trigonal Au2PbSnO4 (space group P-3m1, no. 164) / GGA-PBE (remark: doubtful) / lattice constant a: 3.614 Å / lattice constant c: 12.51 Å / mean distance to the nearest neighbour: 2.104 Å
orthorhombic TmFe2Co2C (space group Cmm2, no. 35) / GGA-PBE / lattice constant a: 4.974 Å / lattice constant b: 8.763 Å / lattice constant c: 6.668 Å
CrTaTe4 (space group P2/m), spins ferromagnetic / rev-vdW-DF2 / lattice constant a: 6.424 Å / lattice constant b: 3.731 Å / lattice constant c: 6.657 Å / density: 7.737 g/cm³ / mean distance to the nearest neighbour: 2.726 Å / β of the conventional cell: 90.10 °
tetragonal europium titanate (space group I4/mcm, no. 140) / PBE+U / lattice constant a: 5.547 Å / lattice constant c: 7.921 Å; vs observed: a = 5.512, c = 7.816 Å (tetragonal perovskite, 100 K, synchrotron powder XRD)
monoclinic ScV5Ge5 (space group C2/m, no. 12) / GGA-PBE / lattice constant a: 18.30 Å / lattice constant b: 5.075 Å / lattice constant c: 7.763 Å / β of the conventional cell: 115.0 °
rhombohedral MgFeO3 (space group R-3, no. 148), +2% [0001] uniaxial strain / GGA-PBEsol / lattice constant a: 4.876 Å / lattice constant c: 13.84 Å / density: 4.479 g/cm³ / mean distance to the nearest neighbour: 1.899 Å / shortest distance from Fe to its first shell of neighbours: 1.871 Å / longest distance from Fe to its first shell of neighbours: 1.879 Å
rhombohedral alumina (space group R3m, no. 160), biaxial ε∥ = -3%, (0001) plane / GGA-PBE / lattice constant a: 2.949 Å / lattice constant c: 17.78 Å / density: 3.792 g/cm³ / mean distance to the nearest neighbour: 1.851 Å / shortest distance from O to its first shell of neighbours: 1.703 Å / longest distance from O to its first shell of neighbours: 2.025 Å; vs observed: unstrained Al2O3 (phase not stated): density = 3.9 g/cm³ (alumina)
rhombohedral FeAl2B6 (space group R-3m, no. 166) / GGA-PBE / lattice constant a: 5.159 Å / lattice constant c: 9.609 Å / density: 3.929 g/cm³ / mean distance to the nearest neighbour: 1.918 Å
rhombohedral HfTi2V2N5 (space group R-3m, no. 166), -1.6% [0001] uniaxial strain / r²SCAN / lattice constant a: 3.043 Å / lattice constant c: 35.73 Å / density: 7.755 g/cm³ / mean distance to the nearest neighbour: 2.107 Å / shortest distance from Hf to its first shell of neighbours: 2.170 Å / longest distance from Hf to its first shell of neighbours: 2.170 Å
monoclinic Mg2GaAl3O8 (space group C2/m, no. 12), biaxial ε∥ = -2.4%, (100) plane / GGA-PBE / lattice constant a: 10.07 Å / lattice constant b: 5.619 Å / lattice constant c: 5.702 Å / density: 4.068 g/cm³ / mean distance to the nearest neighbour: 1.853 Å / shortest distance from Ga to its first shell of neighbours: 1.985 Å
Pb2Ti2P3Cl3 (space group P-6m2), at 1.5 GPa / GGA-PBE / lattice constant a: 6.285 Å / lattice constant c: 6.031 Å / density: 5.710 g/cm³ / mean distance to the nearest neighbour: 2.630 Å / shortest distance from Pb to its first shell of neighbours: 3.143 Å / longest distance from Pb to its first shell of neighbours: 3.855 Å
Ruddlesden-Popper strontium orthotitanate, P = 5 GPa / GGA-PBEsol / lattice constant a: 3.833 Å / lattice constant c: 12.38 Å / density: 5.241 g/cm³ / mean distance to the nearest neighbour: 2.075 Å / shortest distance from O to its first shell of neighbours: 1.916 Å / longest distance from O to its first shell of neighbours: 1.975 Å; vs observed: Sr2TiO4 (I4/mmm) at ambient pressure: a = 3.884, c = 12.589 Å (295 K, powder XRD), density = 4.7 g/cm³